Formula & Symmetry & Theory & Equilibrium volume V0 from ML force field relaxation only (no DFT relaxation) [Å³ per atom] & ΔEf with both energy and relaxation from an ML potential instead of DFT [eV per atom] & Energy relative to competing phases from a machine-learning potential, on a geometry optimized with the potential but not with DFT [meV per atom] & experimental value \\
\hline
La2RhSe & #166 & a learned potential, on a structure that the potential relaxed and DFT didn't & 27.07 & -1.400 & 70 & - \\
CuO & #167 & a learned potential, on a structure that the potential relaxed and DFT didn't & 12.76 & -0.690 & 73 & CuO (C2/c): volume 10.13 Å³/atom (diffraction); CuO (monoclinic, C2/c): formation enthalpy -157.3 kJ/mol, or -0.8152 eV/atom \\
Ag2VO4 & #227 & a learned potential, on a structure that the potential relaxed and DFT didn't & 12.59 & -1.153 & 126 & - \\
P3N5 & C2 & a learned potential, on a structure that the potential relaxed and DFT didn't & 10.07 & -0.183 & 134 & P3N5 (Imm2): volume 9.25 Å³/atom (diffraction); P3N5 (phase not stated): formation enthalpy -71.4 kcal/mol (relative to white phosphorus) \\
La2HfO4 & #55 & a learned potential, on a structure that the potential relaxed and DFT didn't & 14.76 & -3.423 & 136 & - \\
HgMnGeO4 & Pnma & a learned potential, on a structure that the potential relaxed and DFT didn't & 12.38 & -1.596 & 49 & - \\
Mo2O5 & #15 & a learned potential, on a structure that the potential relaxed and DFT didn't & 11.37 & -1.947 & 42 & - \\
AlB3C3 & #62 & a learned potential, on a structure that the potential relaxed and DFT didn't & 9.71 & -0.031 & 118 & - \\
BaPt2Si & #122 & a learned potential, on a structure that the potential relaxed and DFT didn't & 23.72 & -0.468 & 394 & - \\
HoNiPb5 & #123 & a learned potential, on a structure that the potential relaxed and DFT didn't & 26.45 & -0.030 & 201 & - \\
Co3Pd4S2 & I-4m2 & a learned potential, on a structure that the potential relaxed and DFT didn't & 14.51 & -0.107 & 164 & - \\
NaAl5P4Te2 & #119 & a learned potential, on a structure that the potential relaxed and DFT didn't & 23.02 & -0.754 & 37 & - \\
CsLaAu4 & #125 & a learned potential, on a structure that the potential relaxed and DFT didn't & 26.88 & -0.262 & 249 & - \\
ordered Ta0.5Nb0.5As0.5P0.5 & #31 & a learned potential, on a structure that the potential relaxed and DFT didn't & 16.78 & -0.801 & 122 & - \\
CrMoO5 & #15 & a learned potential, on a structure that the potential relaxed and DFT didn't & 13.39 & -1.877 & 97 & - \\
Co2NiB & #62 & a learned potential, on a structure that the potential relaxed and DFT didn't & 9.28 & -0.169 & 36 & - \\
Sc2SnSe5 & #55 & a learned potential, on a structure that the potential relaxed and DFT didn't & 21.41 & -1.240 & 147 & - \\
Li5AgSb2O8 & P2 & a learned potential, on a structure that the potential relaxed and DFT didn't & 10.20 & -1.857 & 52 & - \\
Ru5Si6 & #122 & a learned potential, on a structure that the potential relaxed and DFT didn't & 14.38 & -0.314 & 328 & - \\
Rh3PtIn2Sb2 & #6 & a learned potential, on a structure that the potential relaxed and DFT didn't & 18.56 & -0.494 & 61 & - \\
IrB & I41md & a learned potential, on a structure that the potential relaxed and DFT didn't & 10.46 & -0.171 & 19 & - \\
Ta2Ni4Ir3Se & #139 & a learned potential, on a structure that the potential relaxed and DFT didn't & 14.48 & -0.464 & 47 & - \\
ScSi & #194 & a learned potential, on a structure that the potential relaxed and DFT didn't & 19.96 & -0.607 & 215 & - \\
SnS3 & Pnma & a learned potential, on a structure that the potential relaxed and DFT didn't & 23.59 & -0.310 & 80 & - \\
BiNbO4 & P3121 & a learned potential, on a structure that the potential relaxed and DFT didn't & 18.84 & -1.939 & 302 & BiNbO4 (P-1): volume 13.55 Å³/atom (diffraction) \\
HfPtCu & #62 & a learned potential, on a structure that the potential relaxed and DFT didn't & 15.98 & -0.764 & 22 & - \\
SrNi2O4 & #2 & a learned potential, on a structure that the potential relaxed and DFT didn't & 11.82 & -1.693 & 51 & - \\
ZrNbS & #129 & a learned potential, on a structure that the potential relaxed and DFT didn't & 17.94 & -1.151 & 102 & - \\
ScMn4Be8 & I4/mmm & a learned potential, on a structure that the potential relaxed and DFT didn't & 9.88 & -0.158 & 50 & - \\
Sc2FeCo4AlB2 & #127 & a learned potential, on a structure that the potential relaxed and DFT didn't & 11.17 & -0.527 & 16 & - \\
RhPtInSb & #26 & a learned potential, on a structure that the potential relaxed and DFT didn't & 19.16 & -0.513 & 39 & - \\
Nb2WC3 & #194 & a learned potential, on a structure that the potential relaxed and DFT didn't & 10.73 & -0.431 & 93 & - \\